First-principles data

AuCdSi₃As₅ in P1; r²SCAN; theoretical band gap 0.4 eV
Gd₂MoO₆ in P1̄; GGA-PBE; theoretical band gap 2.2 eV; vs experimental value: Gd2MoO6 (C2/c): band gap 3.28 eV (powder, absorption edge from reflection spectrum)
cubic perovskite rubidium magnesium trifluoride; G0W0 with spin-orbit coupling; theoretical band gap 12.2 eV
KTiNbO₅ in Pnma; r2SCAN+rVV10; theoretical band gap 3.3 eV; vs experimental value: band gap 3.6 eV (powder)